Hf2 Mg1 Nb1 [Pmm2, no. 25]; PET-OMAD-S (machine-learned potential); wavenumber of the lowest-lying optical phonon at the Brillouin zone centre (negative if imaginary): 66.37 cm^-1
ilmenite-type LiNbO₃, (0001) in-plane biaxial strain of +2.4%, no out-of-plane cell relaxation; PBE; theoretical band gap Eg: 3.67 eV [lab value: unstrained LiNbO3 (R3c): optical gap = 3.85 eV (optical absorption)]
Pb5 Se3 Te2 [C2/m, no. 12]; PET-MAD-S 1.6 (machine-learned potential); mean atomic volume: 31.8 Å³ per atom
Hf1 Nb2 O6 [C222, no. 21]; PET-OMat-S (machine-learned potential); B0: 65 GPa